crystal	symmetry	case	functional	remark	theoretical direct band gap [eV]	experiment
wurtzite aluminum nitride(10-10)	P6_3mc, no. 186	8.1 Å thin film	DFT (PBE)	-	2.748	bulk AlN (2H, P63mc): band gap 6.2 eV (300 K)
Al3As2P(100)	I-4m2, no. 119	5.9 Å thin film	HSE06 hybrid DFT	-	1.143	-
F2HNa3	C2/m, no. 12	-	HSE06@PBE	-	5.386	-
zinc metaphosphate (ZnP2O6)	C2/c, no. 15	-	RPBE	-	4.700	-
C5Ge	P3m1, no. 156	-	HSE03	-	3.507	-
GaAlAsSb	R3m	(11-20) surface, 6.3 Å film	rSCAN	-	0.408	-
niobium mononitride (NbN)	I4_1md, no. 109	(110)-oriented surface, 7.1 Å thin film	DFT (PBE)	doubtful: the gap is so narrow that the bands may be crossed or inverted	0.165	-
HgN2Ti(11-20)	P3m1, no. 156	3.4 Å thin film	DFT (PBE)	-	1.656	-
GaInO3(0001)	R-3, no. 148	4.7 Å thin film	PBE0@PBE	-	3.741	bulk GaInO3 (β-Ga2O3 type, C2/m): band gap 3.3 eV (approximate)
zinc-blende aluminum arsenide(110)	-	18.1 Å thin film	DFT (PBEsol)	-	1.447	bulk AlAs (F-43m): smallest direct gap 3.1 eV
WMoS2Se2	Cm	sheet, 1 layer	HSE06@PBE	-	2.289	WMoS2Se2 (alloy, P63/mmc): optical gap 1.74 eV (nanostructure, UV-Vis absorbance)
silicon dioxide (SiO2)	I4_1/amd, no. 141	-	HSE06@PBE	-	9.163	SiO2 (P42/mnm): optical gap 8.75 eV (single crystal, 290 K, optical absorption threshold)
BeCd4Se2Te3	Cm	(010) surface, 4.3 Å film	r2SCAN meta-GGA	-	2.539	-
rock-salt SnSe	Fm-3m	(001) surface, 14.9 Å film	DFT (PBE)	doubtful: the gap is so narrow that the bands may be crossed or inverted	0.101	bulk SnSe (orthorhombic, Pnma): smallest direct gap 1.2 eV (300 K)
half-Heusler GePtTi(110)	-	4.2 Å thin film	DFT-LDA	doubtful: the gap is so narrow that the bands may be crossed or inverted	0.287	-
wurtzite silicon carbide	-	-	HSE06@PBE	-	5.063	SiC (3C, F-43m): smallest direct gap 5.8 eV (X5v-X1c critical point transition, assigned with band calculation, reflectivity)
Al2CS	P3m1, no. 156	-	HSE06@PBE	-	3.253	-
epsilon-indium monoselenide	-	nanosheet, thickness 1 layer	HSE06 hybrid DFT	-	2.513	InSe (P-6m2): optical gap 1.9 eV (film, 2 layers, 300 K, photoluminescence)
wurtzite gallium(III) arsenide	-	-	PBE+D3	-	0.342	GaAs (cubic, F-43m): band gap 1.4 eV (298 K)
In5P3Sb2	R3m	(11-20) surface, 6.5 Å film	PBE0	-	1.766	-
O4PaY	I4_1/amd, no. 141	-	r2SCAN0	-	5.765	-
MgO2Zn(11-20)	P3m1, no. 156	4.9 Å thin film	DFT (PBE)	-	2.378	MgO2Zn (alloy, P63mc): band gap 4.5 eV (film)
Sn3ZnO4	Pmm2	sheet, 2 layers	PBE0@PBE	-	2.962	-
rhombohedral bismuth triselenide	-	-	HSE06 hybrid DFT	-	0.577	band gap 0.3 eV (quintuple-layer structure, ARPES)
hexagonal lithium antimonide(0001)	P6_3/mmc, no. 194	12.5 Å thin film	PBE0@PBE	-	2.667	Li3Sb (Fm-3m): smallest direct gap 3.1 eV (film, optical)
O8SiSnZr2	I-4m2, no. 119	-	DFT (PBE)	-	3.402	-
C4KY(010)	C2/m, no. 12	5.8 Å thin film	DFT-LDA	-	2.290	-
GaInSe2	R3m, no. 160	-	PBE+D3(BJ)	-	0.325	-
C2SiW(11-20)	R3m, no. 160	6.2 Å thin film	DFT (PBEsol)	doubtful: the gap is so narrow that the bands may be crossed or inverted	0.276	-
HgZn5Te6	Cm	(010) surface, 6.5 Å film	DFT (PBEsol)	-	1.646	-
AlIn2P2Sb	Imm2, no. 44	-	DFT-LDA	doubtful: the gap is so narrow that the bands may be crossed or inverted	0.144	-
CaO4Sr(100)	I422, no. 97	9.7 Å thin film	DFT (PBEsol)	-	2.570	-